DFT results

formula	space group	system	functional	remark	result	experimental value
PbWO₃	Pm3̄m	-	PBEsol	-	volume 12.7 Å³ per atom	-
HgI₂	Cmc2₁	-	HSE06+D3	-	longest distance from I to its first shell of neighbours 2.629 Å	-
Ta₂VMoGa₂	P4̄m2	same cell size and shape as Hf₂VMoGa₂	PET-OMat-S (machine-learned potential)	without LO-TO splitting	top optical phonon 250 cm⁻¹	-
Ge5Si3	Cm	-1% biaxial strain in the (010) plane	PET-OMat-S (machine-learned potential)	without LO-TO splitting	top optical phonon 402 cm⁻¹	-
CoPtCu₁₀	C2/m	at a pressure of 3 GPa	PBEsol	-	net moment 0.10 μB per atom	-
Sc₄TiO₈	C2/m	-	MACE-MPA-0 (machine-learned potential)	-	volume 12.6 Å³ per atom	-
Ca₂LaInN	P4/mmm	-	r2SCAN+SOC	-	energy of formation -0.91 eV per atom	-
2H-WSe2	P63/mmc	+3% uniaxial strain along [11-20]	GFN1-xTB (tight binding)	-	calculated smallest direct gap 1.769 eV	unstrained WSe2 (P63/mmc): smallest direct gap 1.62 eV (spectroscopic ellipsometry)
ordered TaZrGe₀.₅Si₀.₅	P4mm	-	PBEsol	-	density of states within about 0.2 eV of the Fermi level 0.645 states/eV per atom	-
CaF2	Fm-3m	+1.5% uniaxial strain along [110], other dimensions held	CAM-B3LYP	-	calculated band gap 12.49 eV	unstrained CaF2 (Fm-3m): band gap 12.6 eV
SnCd₃SSe₃	R3m	-	rev-vdW-DF2	-	density of states within about 0.2 eV of the Fermi level 0.123 states/eV per atom	-
NbTa₅	Cmmm	-	r2SCAN+rVV10	-	density of states within about 0.4 eV of the Fermi level 1.290 states/eV per atom	-
YScGe2O7	C2	-2.4% biaxial strain in the (001) plane, other dimensions held	HSE06	-	calculated smallest direct gap 6.234 eV; energy relative to the unstrained cell 15.84 meV/atom; mean in-plane stress, positive in tension -8.384 GPa	-
Ni₂AuIn	P4/mmm	-	rev-vdW-DF2	doubtful	density of states within about 0.2 eV of the Fermi level 0.338 states/eV per atom; mean Fermi velocity 3.490 10⁵ m/s	-
Cd7Se2Te5	C2/m	-	PBEsol	-	bulk modulus 57 GPa	-
HfTaNbAl9	Fmm2	-	r2SCAN	-	volume 16.1 Å³ per atom	-
CdHg2Zn2S5	I-4m2	-	MACE-MPA-0 (machine-learned potential)	-	volume 24.0 Å³ per atom	-
Y2PtCu	Amm2	-	BEEF-vdW	-	density of states within about 0.2 eV of the Fermi level 0.666 states/eV per atom; mean Fermi velocity 4.030 10⁵ m/s	-
Cd₃Zn₃S₂Se₄	P3m1	+1.6% axial strain in the [11̄00] direction	HSE06	-	lowest optical phonon at the zone centre (negative if imaginary) 25.86 cm⁻¹	-
Ce₆Ga₂ON	Fm3̄m	-	HSE06	-	density of states within about 0.4 eV of the Fermi level 0.413 states/eV per atom; spin polarisation near the Fermi level 6.44 %; largest spin moment on one atom 0.949 μB	-
In2Al2As3Sb	R3m	+1% uniaxial strain along [1-100]	SG4	without LO-TO splitting	top optical phonon 345 cm⁻¹	-
Cs₂PbZn₂Te₄	C2/m	-	r2SCAN	-	calculated band gap 1.02 eV	-
ordered Mg₀.₅Cd₀.₅Te	P4̄m2	-	GW (G0W0 from r2SCAN)	-	calculated smallest direct gap 2.695 eV	-
NaSbS₂	R3m	-	HSE06	-	lattice constant a 3.914 Å; lattice constant c 20.88 Å; density 3.756 g/cm³; mean distance to the nearest neighbour 2.792 Å	NaSbS2 (β, NaCl type, high-temperature modification, Fm-3m): density 3.54 g/cm³ (directly measured, not X-ray density)
AgSiAs	R3m	-	PBEsol on HSE06 bands with spin–orbit coupling	doubtful	electron mobility at 300 K (mean over directions) 1707 cm²/(V s); electron mobility at 300 K (in the basal plane) 1713 cm²/(V s)	-
BaZnIn₃	I4mm	-	PBEsol	doubtful	Drude plasma energy (along c) 4.205 eV; resistivity times mean free path, ρλ (along c) 22.55 10⁻¹⁶ Ω m²	-
Sc₂Au₂CdCu	I4/mmm	-	r2SCAN+SOC	-	calculated band gap 0.00 eV	-
CaTe	P6₃/mmc	+0.5% axial strain in the [11̄00] direction	DD-r2SCANH	-	calculated smallest direct gap 3.271 eV	-
NbTa₂W₃	P4/mmm	-	HSE06	-	calculated band gap 0.00 eV	-
Te₂P₂Se	R3̄m	-	MACE-MPA-0+D3(BJ) (machine-learned potential)	without LO-TO splitting	top optical phonon 273 cm⁻¹	-
Hf₃SnO₈	I4̄2m	+2.4% (001) biaxial strain	PBEsol	-	energy relative to the unstrained cell 20.33 meV/atom; mean in-plane stress, positive in tension 11.80 GPa	-
In₃CrNi₂O₆	C2/m	-	PBEsol	-	density of states within about 0.4 eV of the Fermi level 0.429 states/eV per atom; spin polarisation near the Fermi level 71.83 %; shear modulus (Hill average) 55.23 GPa; Young's modulus (Hill average) 147.5 GPa; highest zone-centre vibration of the computed cell 543.5 cm⁻¹; largest spin moment on one atom 2.121 μB	-